Calculated properties

- wurtzite cadmium(II) selenide (P6₃mc): DFT-PBE atomic volume 29.9 Å³ per atom; vs lab value: volume 28.05 Å³/atom (diffraction)
- Ni₅PdFeMn (P4/mmm): MACE-MPA-0 (machine-learned potential) enthalpy of formation -0.09 eV per atom
- ReNbS₂Se₂ (P3m1): optB88-vdW atomic volume 20.3 Å³ per atom
- Ni₃PtSi₄ (Pmc2₁), +1% axial strain in the [100] direction: DFT-PBE (remark: doubtful) energy difference ΔE with respect to the unstrained lattice 0.531 meV atom⁻¹
- Sc2InN3 (Immm): DFT-PBEsol volumetric mass density 5.853 g/cm^3, mean nearest-neighbour (NN) spacing 2.225 Å
- MgInCH (P4/mmm): DFT-PBE (remark: without LO-TO splitting) ω_max(Γ) 871 cm-1
- Ba₆CN₂Te (P-6m2): MACE-MPA-0 (machine-learned potential) (remark: without LO-TO splitting) ω_max(Γ) 352 cm-1
- Zn₂MgO₃ (P3m1): DFT-PBEsol calculated bandgap 1.21 eV; vs lab value: Zn2MgO3 (alloy, P63mc): band gap 3.99 eV (film, optical transmission)
- Cd4S2TeSe (P1): Stillinger-Weber (force field) atomic volume 27.6 Å³ per atom
- rhombohedral LaAlO3 (R-3c): DFT-PBEsol calculated bandgap 3.95 eV; vs lab value: band gap 5.6 eV (perovskite)
- 15R-carborundum: DFT-HSE06 calculated bandgap 2.88 eV; vs lab value: band gap 2.9 eV (15R, 300 K)
- Zr₃HfN₄ (C2/m): PET-OMat-S (machine-learned potential) (remark: without LO-TO splitting) ω_max(Γ) 503 cm-1
- boron subphosphide (R-3m), 6 GPa: PET-OMat-S (machine-learned potential) frequency of the lowest Γ-point optical mode (negative values denote imaginary frequencies) 333.8 cm-1
- Zn₄Hg₂Se₃Te₃ (P3m1), strained +4.5% in shear between [11-20] and [0001]: Stillinger-Weber (force field) (remark: without LO-TO splitting) ω_max(Γ) 313 cm-1
- LaYSc2O6 (Cm), +1.5% uniaxial strain along [100]: DFT (LDA) directionally averaged hole effective mass (harmonic mean) 1.678 m0, energy difference ΔE with respect to the unstrained lattice 1.317 meV atom⁻¹, uniaxial stress (+ tensile, − compressive) 2.174 GPa
- WTi3C4 (R-3m), -1% biaxial strain in the (0001) plane: PET-OMat-S (machine-learned potential) energy difference ΔE with respect to the unstrained lattice 3.593 meV atom⁻¹, average in-plane stress (σ_xx + σ_yy)/2 (tensile > 0) -5.688 GPa
- Na2GeO2 (P212121): PBE+D3(BJ) directionally averaged hole effective mass (harmonic mean) 2.121 m0
- GeSiO₄ (I4₁md), -0.5% axial strain in the [110] direction: HSE06@PBE calculated bandgap 5.01 eV
- indium(II) sulfide, sheet: PBE+SOC ionization potential 6.25 eV
- In₂CuAgNi₄ (Pm): PET-OMat-S (machine-learned potential) (remark: without LO-TO splitting) ω_max(Γ) 231 cm-1
- hexagonal tungsten monocarbide (P-6m2), 8 GPa: DFT-PBE ΔV/V_0 -1.969 %
- BiCuS₂ (P3m1): PET-MAD-S 1.6 (machine-learned potential) atomic volume 23.5 Å³ per atom; vs lab value: BiCuS2 (Pnma): volume 21.85 Å³/atom (diffraction)
- SnGe₃O₈ (Cmmm), -4.5% axial strain in the [001] direction: DFT-PBE maximum distance from Sn to its first-shell neighbors 2.108 Å, mean transverse strain ε_trans 1.758 %
- Sc2GaIn3N6 (Cm): DFT-PBEsol volumetric mass density 6.981 g/cm^3, mean nearest-neighbour (NN) spacing 2.206 Å, lattice parameter a 14.02 Å, b-axis lattice constant 3.223 Å, cell length c 6.374 Å, conventional-cell β 103.6 deg
- ReWS₄ (P-3m1): rev-vdW-DF2 atomic volume 17.9 Å³ per atom
- AlGaNAs (P3m1), ε_biax = +1.6% in the (0001) plane, all other strains zero: DFT-PBEsol mean nearest-neighbour (NN) spacing 2.099 Å, minimum first-shell coordination distance d_min of Ga 1.976 Å, maximum distance from Ga to its first-shell neighbors 1.976 Å
- LiNaSb₂F₁₂ (R-3m), (10-10)-plane biaxial strain: +1.6%: DFT-PBE (remark: doubtful) minimum first-shell coordination distance d_min of Na 2.313 Å
- rock-salt tin monophosphide, +3% axial strain in the [001] direction: DFT-PBEsol volumetric mass density 5.810 g/cm^3, mean nearest-neighbour (NN) spacing 2.744 Å, minimum first-shell coordination distance d_min of P 2.744 Å, maximum distance from P to its first-shell neighbors 2.840 Å, mean transverse strain ε_trans -0.473 %; vs lab value: SnP (NaCl type, Fm-3m): density 5.86 g/cm³ (high-pressure phase quenched to ambient, powder X-ray diffraction)
- NbTaCN (Pmm2): DFT-PBEsol N(E) within ~0.2 eV of E_F 0.528 states/eV per atom
- Nb₂TaHfSi₈ (Imm2): DFT-r2SCAN calculated bandgap 0.00 eV
- ZrNb5N6 (Cmmm), at 9 GPa: DFT-r2SCAN N(E) within ~0.4 eV of E_F 0.417 states/eV per atom
- FeNi (Pm-3m): DFT (LDA) N(E) within ~0.2 eV of E_F 1.734 states/eV per atom, avg. Fermi velocity v_F 2.412 10⁵ m/s, spin polarization near E_F -79.60 %, highest spin moment of any atom 2.694 μ_B; vs lab value: Fe0.5Ni0.5 (alloy, Fm-3m): ordered moment 2.54 μB (single crystal, for Fe, 300 K, disordered, neutron scattering)